Formula; Space group; System; Method; Calculated energy band gap [eV]; experiment
lacunar spinel GaV₄S₈; F-43m; -; PBEsol; 0.00; band gap 0.2 eV (single crystal, 300 K, extrapolation of the optical conductivity edge)
Na₂LiF₄; Fd-3m; -; LDA; 0.00; -
C₂N₂Se₃; Pnma; at 3 GPa; HSE06+D3(BJ); 2.70; -
Zn₃SeTe₂; C222; -1.5% biaxial strain in the (001) plane; PBE0; 1.90; -
CdK₂GeSe₃S; Cmm2; -; HSE06; 2.95; -
Zr₂Gd₂O₇; C2/m; -; HSE06; 5.72; -
Zn₂Hg₃Mg₂Te₇; R3m; -2.25% biaxial strain in the (10-10) plane; mBEEF; 0.32; -
LiSc2BiO6; R3; -2.25% biaxial strain in the (0001) plane, other dimensions held; r2SCAN; 2.88; -
Al₂CaSrO₅; Cm; -; WC; 3.25; -
Hg₅BeTe₆; P3m1; -; rVV10; 0.00; -
Cu₃Pd₅; I4mm; -; vdW-DF-cx; 0.00; -
Sn₃Cu₁₂Sb; Fmm2; on the lattice of Ag12Sn3Sb; PBEsol; 0.00; -